- Ru4Ni (space group Immm), (001) surface, 19.6 Å film: DFT (PBEsol) electron work function 4.5 eV
- Sn7Ge5Si4 (space group P1), neutral Sn-on-Ge antisite (next to 1 Ge and 3 Sn), 32-atom cell, from the pure elements: SCAN+rVV10 (remark: doubtful: it includes the strain energy of another functional's geometry) ΔE_f 0.1 eV
- Ba4As (space group I4/m), point defect Eu_{Ba}, sublattice concentration 1/20: HSE06 hybrid DFT spin polarization ratio near the Fermi energy 0.95 %, total spin moment m_s of the cell 7.195 Bohr magnetons, largest single-site spin moment (m_max) 7.054 Bohr magnetons
- KHO (010) (space group P21/c), t_film = 3.9 Å: r²SCAN+rVV10 ionization potential 4.4 eV
- ScPd2Sn (10-10) (space group P63/mmc), t_film = 7.7 Å: r2SCAN meta-GGA E_surf 1.6 J m-2
- ScGeO (space group P4/nmm): HSE06 hybrid DFT calculated energy band gap 0.0 eV
- Y5Sc3 (space group P4mm), neutral Y interstitial, 32-atom cell: HSE06 hybrid DFT DOS near E_F (about ±0.4 eV) 1.261 states/eV per atom
- SnGeSi6 (space group P3m1), point defect Ge_{Sn}^0, 32-site supercell: DFT (PBEsol) DOS near E_F (about ±0.4 eV) 0.089 states/eV per atom
- Cs2CuAuCl2Br4 (100) (space group I4/mmm), t_film = 11.2 Å: HSE06 hybrid DFT calculated minimum direct energy gap 1.493 eV
- TlInCl6 (space group C2): r²SCAN+D3(BJ) ΔH_f -1.2 eV/atom
- BaRh2Sb (space group R-3m), Si substituting for Sb, 1 in 8: rev-vdW-DF2 (remark: doubtful: it includes the strain energy of another functional's geometry) substitution energy -0.5 eV
- TaB (space group Cmcm), (100) surface, 8.2 Å film: r2SCAN meta-GGA E_surf 4.3 J m-2
- Sr2ZnTe2F2 (space group P-4m2), point defect O_{F} (site 2 of 2), sublattice concentration 1/8: SCAN+rVV10 total spin moment m_s of the cell 0.998 Bohr magnetons, largest single-site spin moment (m_max) 0.079 Bohr magnetons
- Sc3RuGa2Al3 (space group P-62m): r2SCAN meta-GGA ΔH_f -0.7 eV/atom
- Mg5ZnO6 (space group R32), B-on-Zn substitution, 1/4 substitution: MACE-MPA-0 (machine-learned potential) substitution energy 0.2 eV
- LaZrTaN3 (space group P21/m), P substituting for N (4-fold site), 1 in 12: HSE06 hybrid DFT DOS near E_F (about ±0.4 eV) 0.230 states/eV per atom
- YTaN2O (110) (space group Pmc21), t_film = 6.3 Å: HSE06 hybrid DFT calculated energy band gap 3.3 eV [experiment: bulk YTaN2O (alloy, Pnma): band gap 2.1 eV (diffuse reflectance)]
- Na3Sr3Sb2Bi (space group P-62m): PET-OMat-S (machine-learned potential) ΔH_f -0.8 eV/atom
- CoRe2O8 (space group P-3): r²SCAN+rVV10 DOS near E_F (about ±0.4 eV) 0.214 states/eV per atom, spin polarization ratio near the Fermi energy -100 %, largest single-site spin moment (m_max) 2.705 Bohr magnetons
- Ti3Ir2Ge3 (space group P-62m), (10-10) surface, 18.3 Å film: SOGGA (remark: doubtful: it includes the strain energy of another functional's geometry) E_surf 2.4 J m-2
- HgCd2SSe2 (space group P1): DFT (PBEsol) (remark: doubtful: it relaxed to a cell whose proportions differ from the given one's by over 8%) G_Hill 15.47 GPa, Young's modulus (Voigt–Reuss–Hill average) 42.41 GPa, polycrystalline Poisson's ratio ν (Hill average) 0.371, longitudinal sound velocity v_l (polycrystalline) 3.464 km/s, shear sound speed (polycrystalline) 1.570 km/s, Debye temperature from elastic wave velocities 175.4 K
- Mg4La4N4S3O (space group Cm): HSE06 hybrid DFT calculated energy band gap 1.1 eV
- MgRh4Al3 (space group P4/mmm), point defect Rh_{Al}^0 (site 2 of 3), relative to the pure elements, supercell of 32 atoms: optB88-vdW (remark: doubtful: it includes the strain energy of another functional's geometry) ΔE_f 3.3 eV
- Ti3PdAl2 (space group Cmmm): SevenNet-0 (machine-learned potential) volume per atom 16 A^3/atom
- CdHgTe2 (001) (space group Pnma), t_film = 6.0 Å: DFT (PBEsol) electron affinity 4.2 eV
- La3Pt2NiSn3 (10-10) (space group P-62m), t_film = 6.6 Å: r2SCAN meta-GGA E_surf 1.2 J m-2
- MgZr2In (100) (space group I4/mmm), t_film = 4.4 Å: DFT (PBEsol) E_surf 1.5 J m-2
- Ni9AgAu2C3 (space group P-3m1): SevenNet-0 (machine-learned potential) shear sound speed (polycrystalline) 1.676 km/s, Debye temperature from elastic wave velocities 252.1 K
- K2NaTlI4 (space group P2/m), point defect V_{I}^0 (next to 3 K, 2 Na and 1 Tl), 32-site supercell: DFT (PBEsol) total spin moment m_s of the cell 1 Bohr magnetons, largest single-site spin moment (m_max) 0.188 Bohr magnetons
- TiSi2-type RuAl2, point defect O_{Al}, sublattice concentration 1/16: r2SCAN meta-GGA substitution energy 2.0 eV
- K2V2HF3Cl4 (space group Fmmm): DFT (PBEsol) volume per atom 19 A^3/atom
- Mg2IrSi2 (space group P4/mbm): r2SCAN meta-GGA volume per atom 16 A^3/atom